Calculated properties

Calculations on ZrLi in Pm-3m (on the lattice of ZrRu) with r²SCAN yield an electron-phonon coupling constant λ of 0.665 and an electron mean free path at 300 K of 3.105 nm.

With LDA, we obtain for AlBP2 in P3m1, no. 156 (ε_[1-100] = -1.5%, uniaxial) a mean atomic volume of 15.3 Å3/atom.

Calculations on PbSb2O6-type CaSb2O6 in P-31m, no. 162 with GLLB-SC yield a calculated E_gap of 5.59 eV. In experiments on it, the band gap is 5.0 eV (powder, optical).

Calculations on Ti in Fm-3m, no. 225 (under 8 GPa pressure) with GFN1-xTB (tight binding) yield a mean atomic volume of 17.5 Å3/atom. Experimentally, Ti (P63/mmc) at ambient pressure has a volume of 17.66 Å³/atom (diffraction).

With vdW-DF2, we obtain for TaCo3 in Pm-3m (on the lattice of TaIr3) a total magnetic moment per atom of 0.45 μB/atom.

With GGA-PBEsol, we obtain for cubic perovskite BaRuO3 in Pm-3m a mean atomic volume of 12.5 Å3/atom. Experimentally, BaRuO3 (R-3m) has a volume of 13.78 Å³/atom (diffraction).

Calculations on ordered Mg2Si0.5Ge0.5 in P4/mmm, no. 123 with GGA-PBEsol yield a mean atomic volume of 21.3 Å3/atom.

With GFN1-xTB (tight binding), we obtain for 2H-SiC (biaxially strained by -0.8% in the (11-20) plane) a mean atomic volume of 11.2 Å3/atom. In the lab, unstrained SiC (P63mc) shows a volume of 10.34 Å³/atom (diffraction).

With SevenNet-0 (machine-learned potential), we obtain for CaZnO2 in I41/amd, no. 141 a G_VRH of 48.13 GPa, a Young's modulus (Voigt–Reuss–Hill average) of 127.2 GPa, an elastic stiffness coefficient c11 of 165.7 GPa, an elastic stiffness coefficient c12 of 62.51 GPa, an elastic stiffness coefficient c13 of 98.58 GPa and an elastic stiffness coefficient c33 of 271.4 GPa.

With r²SCAN, we obtain for TiAgAl in I4mm an elastic stiffness coefficient c13 of 91.09 GPa, an elastic stiffness coefficient c33 of 160.6 GPa, an elastic stiffness coefficient c44 of 84.10 GPa, a Drude ħω_p (rms average over x, y and z) of 3.822 eV, a basal-plane Drude plasma energy ħω_p of 3.989 eV and a free-carrier plasma energy in the c direction of 3.463 eV.

With PW91, we obtain for wurtzite BeO in P63mc, no. 186 (under 12 GPa pressure) an electron band mass of 0.64 m₀.

With GGA-PBEsol, we obtain for GaYN2 in P-4m2, no. 115 an elastic stiffness coefficient c13 of 119.7 GPa, an elastic stiffness coefficient c33 of 171.6 GPa, an elastic stiffness coefficient c44 of 27.05 GPa, a Voigt-Reuss-Hill Poisson ratio ν_VRH of 0.390, a longitudinal wave speed cL in a polycrystal of 5.817 km/s and a transverse elastic wave velocity in the polycrystal of 2.474 km/s.

Calculations on fluorite-type SrCl2 in Fm-3m with GGA-PBEsol yield a calculated density of 3.181 g/cm³, a mean nearest-neighbour distance of 2.995 Å, a unit cell dimension a of 6.917 Å and an average nearest-neighbor distance at the 4-coordinate Cl site of 2.995 Å. Experiment gives SrCl2 (Fm-3m) a density of 3.052 g/cm³ (cubic, 298 K) and a = 6.977 Å (fluorite type).

Calculations on Sc3ZnC in Pm-3m, no. 221 with LDA yield a formation energy of -0.44 eV per atom.

Calculations on NaInSe2 in R-3m, no. 166 (under 1 GPa pressure) with PBEsol on HSE06 bands+SOC yield a μn (directional avg., T = 300 K) of 86.09 cm²/(V s), a basal-plane electron mobility at 300 K of 93.99 cm²/(V s), a μe,∥c (300 K) of 70.30 cm²/(V s), a hole mobility μh at 300 K (averaged over directions) of 12.02 cm²/(V s), a μh in the basal plane at 300 K of 16.63 cm²/(V s) and a c-axis hole mobility at 300 K of 2.805 cm²/(V s).

Calculations on B6P in R-3m, no. 166 (biaxially strained by +2.4% in the (0001) plane) with WC yield a mean atomic volume of 9.0 Å3/atom.

Calculations on TlGaPAs in R3m, no. 160 with LDA yield a mean atomic volume of 24.2 Å3/atom.

With GGA-PBEsol, we obtain for zinc-blende AlAs in F-43m (-3% uniaxial strain along [111], other dimensions held) a mean nearest-neighbour distance of 2.420 Å, a distance from aluminum to the closest atom in its first coordination shell of 2.420 Å and a distance from aluminum to the furthest atom in its first coordination sphere of 2.441 Å.

Calculations on BN in P-6m2, no. 187 (biaxially strained by -3% in the (0001) plane) with rev-vdW-DF2 yield a mean atomic volume of 8.4 Å3/atom. In the lab, unstrained BN (F-43m) shows a volume of 5.91 Å³/atom (diffraction).

With GGA-PBEsol, we obtain for Pd in Fm-3m (at 2 GPa) a mean atomic volume of 14.4 Å3/atom. Experimentally, Pd (Fm-3m) at ambient pressure has a volume of 14.71 Å³/atom (diffraction).

With GGA-PBEsol, we obtain for cubic CdSe in F-43m, no. 216 a G_VRH of 15.29 GPa, a Young's modulus (Voigt–Reuss–Hill average) of 41.82 GPa, an elastic stiffness coefficient c11 of 63.92 GPa, an elastic stiffness coefficient c12 of 46.70 GPa and an elastic stiffness coefficient c44 of 22.46 GPa. Measurements on CdSe (F-43m) find a Young's modulus of 53 GPa (film, on GaSb (211)B substrate, nanoindentation). Measurements on CdSe (P63mc) find a shear modulus of 15.3 GPa.

Calculations on Ta2PtAl5 in P4/mmm, no. 123 with GGA-PBEsol (remark: without LO-TO splitting) yield an ω_max(Γ) of 335 cm-1.

Calculations on HgPb3F8 in Pm-3m, no. 221 with PET-OMAD-S (machine-learned potential) yield a mean atomic volume of 16.3 Å3/atom.

Calculations on Ga4NAs3 in P-43m, no. 215 with GGA-PBEsol yield a density of states within about 0.2 eV of the Fermi energy of 0.130 states/eV per atom, a G_VRH of 43.06 GPa, a Young's modulus (Voigt–Reuss–Hill average) of 110.3 GPa, an elastic stiffness coefficient c11 of 126.0 GPa, an elastic stiffness coefficient c12 of 63.17 GPa and an elastic stiffness coefficient c44 of 53.21 GPa.